BiSbO₄ (#65), +0.8% uniaxial strain along [010] / TPSS / atomic volume 14.6 Å3/atom [measured: unstrained BiSbO4 (C2/c): volume = 12.86 Å³/atom (293 K, diffraction)]
BiScAl2O6 (I-42m) / DFT-r2SCAN / atomic volume 10.0 Å3/atom
ordered TaAs₀.₅P₀.₅ (#44), -0.8% biaxial strain in the (100) plane / MACE-MPA-0 (machine-learned potential) / atomic volume 16.3 Å3/atom
PdSn₄ (#68) / DFT-PBE / atomic volume 24.7 Å3/atom [measured: volume = 23.55 Å³/atom (diffraction)]
Fe₇PtPd₆ (#123) / SevenNet-l3i5 (machine-learned potential) / atomic volume 14.1 Å3/atom
Nb (Im-3m) / rSCAN / atomic volume 17.9 Å3/atom [measured: volume = 17.98 Å³/atom (diffraction)]
rhombohedral BaTiO₃ / WC / atomic volume 12.8 Å3/atom [measured: volume = 12.84 Å³/atom (diffraction)]
1T-CrSe₂ / DFT (LDA) / atomic volume 18.6 Å3/atom
10H-ZnS (#186), started as P63mc / DFT-r2SCAN / atomic volume 19.6 Å3/atom [measured: volume = 19.76 Å³/atom (10-layer polytype, diffraction)]
HfTaNi₆ (#187), +1% biaxial strain in the (11-20) plane / DFT-PBEsol / atomic volume 12.3 Å3/atom
Ru₂CoNiSi₈ (#12), +1% biaxial strain in the (001) plane / MACE-MPA-0 (machine-learned potential) / atomic volume 14.2 Å3/atom
C54 RuAl₂ / AM05 / atomic volume 13.7 Å3/atom
Ca₃H₂I₄ (#139) / r²SCAN+rVV10 / atomic volume 38.1 Å3/atom
D019 Ti₃Ga / rev-vdW-DF2 / atomic volume 16.1 Å3/atom [measured: volume = 16.54 Å³/atom (diffraction)]
thenardite (Na2SO4) (Fddd) / DFT-PBEsol / atomic volume 12.6 Å3/atom [measured: volume = 12.67 Å³/atom (diffraction)]
SrI₂ (#62), -0.75% uniaxial strain along [100] / PET-MAD-S 1.6 (machine-learned potential) / atomic volume 43.2 Å3/atom [measured: unstrained SrI2 (Pnma): volume = 42.38 Å³/atom (diffraction)]
MoAg (#187) / MACE-MPA-0 (machine-learned potential) / atomic volume 16.5 Å3/atom
Pd₂AuIn (#225), at 5 GPa / DFT-PBEsol / atomic volume 15.9 Å3/atom
HfZrN2 (P4/mmm), -1% uniaxial strain along [100] / DFT-PBEsol / atomic volume 11.5 Å3/atom
ordered AlSe₀.₇₅S₀.₂₅ (#156), -0.5% uniaxial strain along [11-20] / PET-OMAD-S+D3(BJ) (machine-learned potential) / atomic volume 22.6 Å3/atom
gamma-CuBr (F-43m) / RPBE+D3 / atomic volume 22.5 Å3/atom [measured: volume = 23.03 Å³/atom (diffraction)]
ZrGe₂SiS₈ (#44), at 4 GPa / CHGNet 0.3.0 (machine-learned potential) / atomic volume 19.2 Å3/atom
NiMn (Amm2) / DFT-PBEsol / atomic volume 10.7 Å3/atom [measured: NiMn (P4/mmm): volume = 11.89 Å³/atom (diffraction)]
Pb₂ZrNbO₆ (#123) / DFT-r2SCAN / atomic volume 13.9 Å3/atom